[GGA-PBE] Zn6WO8 (space group Fm-3m): V/N = 11.5 Å3/atom
[GGA-PBEsol] HfTi4V2N7 (space group R3m): unit-cell parameter a = 2.987 angstrom, cell length c = 50.83 angstrom, ρ = 7.228 g/cm³, mean distance to the closest neighbouring atom = 2.095 angstrom, distance from hafnium to the closest atom in its first coordination shell = 2.185 angstrom, maximum distance from Hf to its first-shell neighbors = 2.189 angstrom
[r2SCAN meta-GGA] NbBi2O6 (space group Pbca): density of states within about 0.4 eV of the Fermi energy = 0.423 states/eV per atom
[rigid-ion Morse (force field)] SrCaTi2O6 (space group I-42m) (remark: without LO-TO splitting): highest phonon wavenumber at q = 0 (without LO–TO splitting) = 881 1/cm
[r2SCAN meta-GGA] Sr2BiTaO6 (space group R-3): formation energy from the elements = -2.79 eV per atom
[GGA-PBE] fluorite titania (space group Fm-3m): V/N = 9.4 Å3/atom; vs expt.: TiO2 (P42/mnm): volume = 10.40 Å³/atom (diffraction)
[GGA-PBE] Ge2Si (space group C2/m): shear sound speed (polycrystalline) = 3.480 km s⁻¹, elastic Debye temperature θ_D = 404.3 K
[GGA-PBE] CdZn2S3 (space group Imm2): maximum distance from S to its first-shell neighbors = 2.562 angstrom
[SevenNet-l3i5 (machine-learned potential)] fcc titanium: G_VRH = 8.15 GPa, isotropic Young's modulus in the Voigt–Reuss–Hill (VRH) scheme = 23.85 GPa, single-crystal elastic constant C11 = 114.4 GPa, single-crystal elastic constant C12 = 108.9 GPa, single-crystal elastic constant C44 = 16.14 GPa, Voigt-Reuss-Hill Poisson ratio ν_VRH = 0.464; vs expt.: Ti (P63/mmc): shear modulus = 43.8 GPa (293 K), Young's modulus = 120 GPa (polycrystal, 99.4 wt.% purity), Poisson's ratio = 0.34 (>99% pure)
[GGA-PBEsol] GeSi3O8 (space group C2), +2.4% biaxial strain in the (001) plane: V/N = 15.6 Å3/atom
[DFT-LDA] HfSiC2 (space group P6_3mc): electron effective mass m* = 0.49 m₀
[HSE03] Cu2PbGeO4 (space group P-3m1): calculated bandgap energy = 0.00 eV
[GGA-PBEsol] CaHfMn4Si4 (space group C2/m): formation energy from the elements = -0.51 eV per atom
[GGA-PBE] fluorite-type ruthenium oxide: energy relative to the Pa-3 phase = 127.4 meV per atom
[GGA-PBE] rock-salt ScN (space group Fm-3m), +3% uniaxial strain along [001], other dimensions held: strain energy E_s = 10.57 meV per atom, σ_uniaxial (tensile > 0) = 9.818 GPa
[GGA-PBEsol] CuZrWO6 (space group P4_2nm) (remark: doubtful: the gap is so narrow that the bands may be crossed or inverted): calculated bandgap energy = 0.02 eV
[HSE06 hybrid DFT] cubic boron nitride: calculated bandgap energy = 5.89 eV; vs expt.: band gap = 6.5 eV (cubic, 300 K)
[GGA-PBE] Ta2NbVC2 (space group P3m1): calculated bandgap energy = 0.00 eV
[GGA-PBEsol] HfZrMo2N4 (space group C2): ρ = 10.13 g/cm³, mean distance to the closest neighbouring atom = 2.165 angstrom, unit-cell parameter a = 5.964 angstrom, unit cell dimension b = 10.31 angstrom, cell length c = 6.273 angstrom, β (conventional cell) = 118.4 degrees
[GGA-PBEsol] Zr3ZnN (space group Cmcm): density of states within about 0.2 eV of the Fermi energy = 0.668 states/eV per atom
[PBE+U] Ag4FeO3 (space group Cc): maximum spin magnetic moment on a single atom = 3.810 Bohr magnetons
[r2SCAN meta-GGA] LiPd2Cd (space group Fm-3m) (remark: without LO-TO splitting): highest phonon wavenumber at q = 0 (without LO–TO splitting) = 329 1/cm
[GGA-PBEsol] BaTiO2S (space group Pm): hole effective mass m_h* harmonically averaged over directions = 0.708 m₀
[PET-MAD-S 1.6 (machine-learned potential)] GaBPSb (space group P3m1): bulk elastic modulus = 89 GPa
[DFT-LDA] cubic BZO (space group Pm-3m) (remark: doubtful: it includes the strain energy of another functional's geometry): formation energy from the elements = -3.88 eV per atom; vs expt.: formation enthalpy = -1779.4 kJ/mol
[vdW-DF-cx] Zr3V2S2Se8 (space group P3m1) (remark: doubtful: it includes the strain energy of another functional's geometry): formation energy from the elements = -1.20 eV per atom
[PET-MAD-S 1.6 (machine-learned potential)] Cs2SnGeCl6 (space group P4/mmm): single-crystal elastic constant C44 = 8.52 GPa, Voigt-Reuss-Hill Poisson ratio ν_VRH = 0.292, polycrystalline longitudinal elastic wave velocity v_l = 3.530 km s⁻¹, shear sound speed (polycrystalline) = 1.914 km s⁻¹, elastic Debye temperature θ_D = 200.1 K
[GGA-PBE] ordered Ba0.5Sr0.5Hf0.5Zr0.5O3 (space group Pmmm): electron effective mass m* = 0.47 m₀
[WC] CuCoPtNi (space group Pmmm): magnetic moment per atom = 0.68 μB per atom
[DFT-LDA] zinc silicon diarsenide (ZnSiAs2) (space group P3m1): V/N = 21.0 Å3/atom
[GGA-PBE] tetragonal perovskite lead titanium oxide, -1.2% (100) biaxial strain: strain energy E_s = 1.719 meV per atom, average in-plane normal stress (+ tensile, − compressive) = -1.408 GPa
[r2SCAN+rVV10] NbMo3S8 (space group Imm2), -2.4% uniaxial strain along [100]: V/N = 18.1 Å3/atom